According to DFT (PBEsol), anti-CdI2-type Ti2O in P-3m1 has a volume of 11.9 Å³/atom.
At the PET-OMat-S (machine-learned potential) level, bct Sn in I4/mmm (remark: doubtful: it relaxed to a cell whose proportions differ from the given one's by over 8%) shows a volume of 27.9 Å³/atom. As measured, it has a volume of 29.51 Å³/atom (diffraction).
At the PET-MAD-S 1.6 (machine-learned potential) level, BaS3 in Aea2 shows a volume of 28.7 Å³/atom. In experiments on BaS3 (P21212), the volume is 24.16 Å³/atom (diffraction).
At the DFT (PBEsol) level, Mo2IrCo in P4/mmm shows a volume of 13.6 Å³/atom.
At the DFT (PBEsol) level, CeAuGe in P63mc shows a volume of 21.8 Å³/atom. Experiment gives it a volume of 22.79 Å³/atom (diffraction).
According to r2SCAN meta-GGA, BaLa2Co in R3m has a volume of 37.3 Å³/atom.
At the DFT (PBEsol) level, Ag2AlGaS4 in P3m1 (1 + 1 superlattice) shows a volume of 18.1 Å³/atom.
According to DFT (PBEsol), CaPd2GeSi in P4/nmm has a volume of 17.8 Å³/atom.
At the PET-MAD-S 1.6 (machine-learned potential) level, TaTiSi in P4/nbm (2 + 2 superlattice) shows a volume of 15.8 Å³/atom.
At the PET-OMat-S (machine-learned potential) level, B2 RuAl in Pm-3m shows a volume of 13.6 Å³/atom. Experiment gives it a volume of 13.39 Å³/atom (diffraction).
According to DFT (PBEsol), Cs3RbK2Bi2 in P3m1 has a volume of 50.4 Å³/atom.
At the r2SCAN meta-GGA level, CsRbAgCuTe2 in P3m1 (1 + 1 superlattice) shows a volume of 34.5 Å³/atom.